DFT results

Crystal, Space group, Case, observed, Method, Remark, Result
Cs2NiGe2O6, C2221, -, -, r2SCAN meta-GGA, -, maximum site-projected spin moment 1.650 μ_B
Ge3Sn2SeTe4, Imm2, "+3% biaxial strain in the (001) plane, other dimensions held", -, SevenNet-l3i5 (machine-learned potential), -, elastic strain energy 16.41 meV per atom; half-trace of the in-plane stress tensor (compression negative) 2.780 GPa
InRu3Ta8, P4/mmm, -, -, MACE-MPA-0 (machine-learned potential), -, incompressibility 212 GPa
CrBiO3, Pm-3m, -, "CrBiO3 (C2/c): saturation moment per atom = 0.01 μB (in a saturating field, approximate weak net moment of antiferromagnet, below 120 K)", HSE06 hybrid DFT, -, magnetic moment 0.00 μB/atom
CrC2, P6/mmm, -, -, r2SCAN meta-GGA, not the ground state, average volume per atom 8.1 Å3/atom
RuNi2Pt12, I4/m, -, -, r2SCAN meta-GGA, doubtful: it includes the strain energy of another functional's geometry, E_f -0.02 eV per atom
Cd6Hg2S7Se, P3m1, -, -, SCAN+rVV10, -, calculated direct band gap 0.560 eV
ordered In0.25Ga0.75N, R3m, -, "In0.25Ga0.75N (alloy, P63mc): band gap = 2.55 eV (film, 105 nm, 295 K, optical transmission)", AM05, -, calculated direct band gap 0.610 eV
PbSnBeMgAs4, P1, -, -, r2SCAN meta-GGA, -, calculated E_gap 0.28 eV
Re3Si2Te6, P-31c, -, -, PET-OMat-S (machine-learned potential), -, elastic constant C44 50.90 GPa; ν_VRH 0.330; polycrystalline longitudinal sound velocity 3.711 km/s; polycrystalline transverse sound velocity 1.870 km/s; Θ_D (elastic) 217.4 K
MnGeBr4, C2/m, -, -, rVV10, doubtful, average electron effective mass 1.88 m_0
Ni9PtFeMn, P4mm, "-3.6% biaxial strain in the (001) plane, other dimensions held", -, SevenNet-l3i5 (machine-learned potential), -, elastic strain energy 43.60 meV per atom; half-trace of the in-plane stress tensor (compression negative) -18.73 GPa
InTi2Ge, P4/mmm, -, -, vdW-DF2, without LO-TO splitting, highest-frequency Γ mode without LO–TO splitting 241 cm-1
B2 ZnY, Pm-3m, -, "bulk modulus = 64.2 GPa (single crystal, from single-crystal elastic constants)", optB88-vdW, -, incompressibility 62 GPa
MnN2Se2, P-3m1, -, -, rev-vdW-DF2+SOC, -, magnetic moment 0.53 μB/atom
C5H8Te3, C2/c, at 4 GPa, -, r2SCAN+rVV10, -, reciprocal of the direction-averaged inverse hole effective mass 0.529 m_0